Computed values

According to DFT-PBE, a (10-10) slab of hafnium metal (Hf) (thickness of about 11 Å, with substitution of the outermost Hf by Zr) has a mean distance to the nearest neighbour of 3.114 Å, a height between the outermost atoms of 9.117 Å and a distance from a replaced site to the nearest atom of the rest of the film of 3.125 Å.
According to DFT-HSE06, the (1 1 0) surface plane of chalcopyrite-type zinc tin antimonide (6.8 Å thin film) has a calculated smallest direct gap of 0.815 eV. As measured, bulk ZnSnSb2 (I-42d) has a band gap of 0.4 eV.